Computed values

At the PBE+U level, La8Ni2O17V2 (C2, no. 5) shows a formation energy of -3.25 eV/atom.

At the DFT (r2SCAN) level, N4NbTaTi2 (R3m, no. 160) shows a formation energy of -1.53 eV/atom.

At the DFT (LDA) level, O4TiZr (P-4m2, no. 115) shows a formation energy of -3.65 eV/atom. Measurements on O4TiZr (Pbcn) find a formation enthalpy of -2024.1 kJ/mol, or -3.4964 eV/atom (298 K).

According to rSCAN, LaLuO3 (P3m1, no. 156) (remark: doubtful: it includes the strain energy of another functional's geometry) has a formation energy of -3.68 eV/atom.

At the SCAN level, NaNbO3 (P4mm, no. 99) (remark: doubtful: it includes the strain energy of another functional's geometry) shows a formation energy of -2.80 eV/atom. Measurements on NaNbO3 (orthorhombic perovskite, Pbcm) find a formation enthalpy of -1299 kJ/mol (powder, 298 K, oxide melt solution calorimetry with thermochemical cycle).

According to DFT-PBE, CCo2Fe (Pnma, no. 62) has a formation energy of 0.09 eV/atom.

At the DFT-PBE level, InN2Sc (P-3m1, no. 164) shows a formation energy of -0.79 eV/atom.

According to DFT-PBEsol, MgZnBiI (P3m1) has a formation energy of -0.16 eV/atom.

At the MACE-MPA-0 (machine-learned potential) level, Hf2KLaO6 (P4/mmm, no. 123) shows a formation energy of -3.45 eV/atom.

According to PET-OMat-S (machine-learned potential), SnSi11 (Cm) has a formation energy of 0.05 eV/atom.

According to PBE+D3(BJ), O6Sb2Sn (R3, no. 146) has a formation energy of -1.31 eV/atom.

According to PBE+SOC, SiGe11 (P3m1) (remark: doubtful: it includes the strain energy of another functional's geometry) has a formation energy of 0.04 eV/atom.

At the PET-MAD-S 1.6+D3(BJ) (machine-learned potential) level, HfS4Zr (C2/m, no. 12) shows a formation energy of -1.90 eV/atom.

According to rev-vdW-DF2, SSeZr (P3m1, no. 156) has a formation energy of -1.54 eV/atom.

According to DFT (LDA), Hf2SiGe (Pmmm) has a formation energy of -0.55 eV/atom.

According to r2SCAN+rVV10, Sr3Zr2O7 (I4/mmm) has a formation energy of -3.52 eV/atom.